Mg3BN3 [P4/mmm, tetragonal], under an applied pressure of 5 GPa | B1WC | atomic volume 10 A^3/atom; vs measured: Mg3BN3 (P63/mmc) at ambient pressure: volume 12.46 Å³/atom (diffraction)
Y4AgAl3 [Pmmm, orthorhombic] | HSE06 | atomic volume 24 A^3/atom
YCo2B2 [I4/mmm, tetragonal] | WC | atomic volume 11 A^3/atom; vs measured: volume 11.84 Å³/atom (diffraction)
TiIrGe [P-6m2, hexagonal] | PBEsol | atomic volume 15 A^3/atom
berndtite (SnS2) [P-3m1, trigonal], uniaxial [11-20] strain of +0.8% | r²SCAN+D3(BJ) | atomic volume 23 A^3/atom
HfZrIn [P6_3/mmc, hexagonal] | LDA | atomic volume 21 A^3/atom
omega-Fe [P6/mmm, hexagonal] | MACE-MPA-0 (machine-learned potential) | atomic volume 12 A^3/atom; vs measured: Fe (Im-3m): volume 11.64 Å³/atom (10 K, diffraction)
ZrVW [Imma, orthorhombic] | PET-OMat-S (machine-learned potential) | atomic volume 18 A^3/atom
InGa4Al3P8 [R3m] | PET-OMat-S (machine-learned potential) | atomic volume 22 A^3/atom
Ni2AgAl3 [Cmmm] | PBEsol | atomic volume 13 A^3/atom
ZrAgNi4 [F-43m, cubic] | vdW-DF-C09 | atomic volume 13 A^3/atom
CdHg3ZnS5 [R3m], at 1.5 GPa | Stillinger-Weber (force field) | atomic volume 23 A^3/atom
rutile IrO2, uniaxial [001] strain of -1.5% | MS-B86bl | atomic volume 11 A^3/atom; vs measured: unstrained IrO2 (P42/mnm): volume 10.68 Å³/atom (diffraction)
MgMoRu2 [P4/mmm, tetragonal] | MS-PBEl | atomic volume 15 A^3/atom
Pt2Se3Te [P3m1, trigonal], under an applied pressure of 0.5 GPa | rVV10 | atomic volume 23 A^3/atom
Cd3Hg2SeTe4 [I-4m2, tetragonal] | SG4 | atomic volume 33 A^3/atom